When ordered W₀.₅Mo₀.₅N [P3m1] is calculated with GGA-PBE, the atomic volume is 11.8 Å³/atom. When ScIn₂P₂As [P-6m2] (P = 4.5 GPa) is calculated with r²SCAN, the calculated band gap is 0.00 eV. We ran MACE-MPA-0 (machine-learned potential) on BiAlSe₃ [R3c] and found that its elastic stiffness constant C44 is 12.15 GPa, its ν_H is 0.367, its longitudinal wave velocity of the polycrystalline aggregate is 3.195 km s⁻¹, its shear sound speed (polycrystalline) is 1.463 km s⁻¹ and its elastic Debye temperature θ_D is 166.4 K. When wurtzite GaP (+4.5% (11-20) biaxial strain, out-of-plane dimension fixed) is calculated with GGA-PBEsol, the lowest Γ-point phonon frequency excluding acoustic modes (imaginary reported as negative) is 79.63 cm^-1. In experiments on unstrained CuWO4 (triclinic cuproscheelite, P-1), the ordered moment is 0.67 μB (for Cu). We ran GGA-PBE on CuWO₄ [P-1] (-1.5% (010) biaxial strain) and found that its highest spin moment of any atom is 0.611 Bohr magnetons, its strain energy per atom is 3.216 meV atom⁻¹ and its average in-plane normal stress (+ tensile, − compressive) is -2.644 GPa. We ran PBE0 on Ga₃As₂Sb [P3m1] and found that its calculated direct band gap is 0.973 eV. When ordered CdS₀.₅Se₀.₅ [P3m1] is calculated with GGA-PBE, the m_e* is 0.09 m_0. When Li3Ga [Fm-3m] is calculated with GGA-PBE (remark: doubtful), the average electron speed at the Fermi level is 8.210 10⁵ m/s. We ran SevenNet-0 (machine-learned potential) on ordered GeS₀.₆Te₀.₄ [I4/mmm] and found that its lowest Γ-point phonon frequency excluding acoustic modes (imaginary reported as negative) is -202.6 cm^-1. We ran GGA-PBE on ordered Sn₀.₅Ge₀.₅Se [R-3m] (-1.5% (11-20) biaxial strain) and found that its strain energy per atom is 4.235 meV atom⁻¹ and its average in-plane normal stress (+ tensile, − compressive) is -1.764 GPa. We ran optB88-vdW on MgZnO2 [Fd-3m] (remark: doubtful: it includes the strain energy of another functional's geometry) and found that its enthalpy of formation is -2.38 eV/atom. When Y2TaNbO8 [P2] (at 12 GPa) is calculated with GW (G₀W₀@PBE), the calculated band gap is 5.37 eV. We ran GGA-PBEsol on Cs4SnS4 [P-43m] (+1.2% biaxial strain in the (001) plane) and found that its atomic volume is 37.5 Å³/atom. We ran GGA-PBEsol on Pb₂ZrSnO₆ [Pmm2] and found that its directional harmonic mean hole mass ⟨1/m_h*⟩⁻¹ is 0.630 m_0. We ran GGA-PBE on Hf₃GeO₈ [C2/m] and found that its atomic volume is 11.9 Å³/atom. When HfZrO4 [P-4m2] is calculated with HSE, the calculated direct band gap is 6.125 eV. When InBNP [P-6m2] is calculated with PBE+D3(BJ), the enthalpy of formation is 0.41 eV/atom. We ran GGA-PBEsol on AgIn₅Te₈ [C2] and found that its atomic volume is 34.2 Å³/atom. When ordered In₀.₅Ga₀.₅BN₂ [P-42m] is calculated with PBE+D2, the calculated band gap is 1.80 eV. When an isolated sheet of ordered SiAs₀.₅P₀.₅ is calculated with GGA-PBE, the lattice constant a is 3.613 Å, the b is 21.01 Å, the avg. NN distance r_NN is 2.317 Å, the thickness d from the bottommost to the topmost atom is 4.771 Å, the minimum first-shell distance around P is 2.274 Å and the maximum distance from P to its first-shell neighbors is 2.310 Å. When TiGeO₄ [F-43m] (at the lattice parameters of SiGeO₄) is calculated with PBE+U (remark: doubtful), the directional harmonic mean hole mass ⟨1/m_h*⟩⁻¹ is 2.323 m_0. When a sheet of ZrTaS2Te2 is calculated with PBEsol+SOC, the work function is 4.77 eV. We ran PET-MAD-S 1.6 (machine-learned potential) on HfZr₄CN₄ [R3m] and found that its lowest Γ-point phonon frequency excluding acoustic modes (imaginary reported as negative) is 86.72 cm^-1. When cubic perovskite CsCdCl₃ is calculated with PET-OMat-S (machine-learned potential), the arithmetic mean of the Voigt and Reuss shear moduli is 14.25 GPa, the Young's modulus (Voigt–Reuss–Hill average) is 36.74 GPa, the elastic stiffness constant C11 is 52.18 GPa, the elastic stiffness constant C12 is 17.35 GPa, the elastic stiffness constant C44 is 12.46 GPa and the ν_H is 0.289.